DFT results

Calculations on the (001) facet of MgBa2O3 in C2/c (6.2 Å thick) with r2SCAN yield a surface energy of 0.79 J/m2.
Calculations on PtSrO3 in Cmcm with HISS+SOC yield a computed band gap of 3.79 eV.
With r²SCANh, we obtain for the point defect Cs_Rb in NiRb2F5 in P4/mmm (1/8 substitution) a computed widest gap near the Fermi level of 1.932 eV, a computed gap between filled and empty levels of 1.932 eV, a net spin moment of the cell of 4 μB and a largest spin moment on one atom of 0.943 μB.
Measurements on undoped CdSnO3 (ilmenite, R-3) find a band gap of 3.07 eV. With HSE06, we obtain for the point defect Zr_Sn in ilmenite-type cadmium metastannate (12.5% Zr-doped) a computed widest gap near the Fermi level of 3.056 eV and a computed gap between filled and empty levels of 3.056 eV.
Calculations on the neutral point defect Va_V (next to 2 S, 2 Se and 8 V) in V5Se2S2 in C2/m (27-site supercell) with LDA yield a density of states within about 0.4 eV of the Fermi level of 0.772 states/eV per atom.
Calculations on Al10NiCo3Ti2 in Amm2 with r²SCAN+rVV10 yield a density of states within about 0.4 eV of the Fermi level of 0.413 states/eV per atom and an energy of mixing from TiNi2Al5 and TiCo2Al5 in the I4/mmm structure of 0.514 meV/atom.
With r2SCAN, we obtain for the point defect Bi_Se in silver indium selenide in R-3m (7.14% Bi-doped) a density of states within about 0.4 eV of the Fermi level of 0.313 states/eV per atom.
Calculations on the point defect Pb_In in InAgYCa in F-43m (1/8 substitution) with r2SCAN yield a lattice constant a of 7.453 Å, a mean distance from the doped site to its 8 nearest neighbours of 3.237 Å and a change in volume per atom of 0.305 %.
With PBEsol, we obtain for Ni2Nb in Cmcm a formation energy of -0.27 eV/atom.
With r²SCAN+rVV10, we obtain for Ge8S3Se4Te in Pm a lattice constant a of 9.039 Å, a lattice constant b of 3.772 Å and a lattice constant c of 10.99 Å.
With r2SCAN, we obtain for the neutral point defect V_Ge (site 5 of 7) in Sn3Ge7Si2 in Cm (vs. pure elements, 36 atoms/cell) a formation energy of 2.34 eV.
In experiments on RuO2 (P42/mnm), the volume is 10.46 Å³/atom (diffraction). Calculations on ruthenium dioxide in Pa-3 with MACE-MPA-0 (machine-learned potential) yield a volume of 10.0 Å³/atom.